Computed values

Measurements on SnO2 (tetragonal, hexagonal or orthorhombic) find a density of 6.95 g/cm³. We ran PBE on SnO2 (P6222) and found that its length of lattice vector a is 6.033 Å, its cell parameter along the c axis is 6.648 Å, its ρ_calc is 3.583 g/cm3, its mean nearest-neighbour distance is 1.951 Å and its shortest interatomic distance involving Sn is 1.951 Å. In the lab, In0.5Al0.5P (zincblende random alloy, F-43m) shows a smallest direct gap of 2.6 eV (film, low-temperature optical absorption). When CuPt-ordered AlInP2 (+2.25% [11-20] uniaxial strain, lateral dimensions fixed) is calculated with LDA, the calculated electronic band gap is 1.06 eV. We ran SevenNet-l3i5 (machine-learned potential) on VFe2Al (Fm-3m) and found that its atomic volume is 11.6 Å^3/atom. We ran LDA on TlInSe2 (I4/mcm, No. 140) (biaxially strained by +0.75% in the (001) plane) and found that its density of states N(E) averaged over approximately EF ± 0.2 eV is 0.271 states/eV per atom, its strain energy Es is 0.249 meV per atom and its mean in-plane stress σ∥ (positive = tensile) is 0.269 GPa. In the lab, ZnSe (zinc blende, F-43m) shows a highest zone-centre phonon of 205 cm⁻¹ (powder, 300 K, Raman scattering). When wurtzite ZnSe (P63mc) is calculated with PET-MAD-S 1.6 (machine-learned potential) (remark: without LO-TO splitting), the ω_max(Γ) is 208 1/cm. As measured, RbAuO2 (Cmcm) has a volume of 20.89 Å³/atom (diffraction). We ran PBEsol on RbAuO2 (Cmcm) and found that its atomic volume is 21.5 Å^3/atom. When Li2CSe3 (P63/mcm) is calculated with PBE, the atomic volume is 19.2 Å^3/atom. We ran r²SCAN on InSc2N3 (C2/m, No. 12) (C2/m configuration, 44% heteroatomic pairs) and found that its atomic volume is 11.9 Å^3/atom.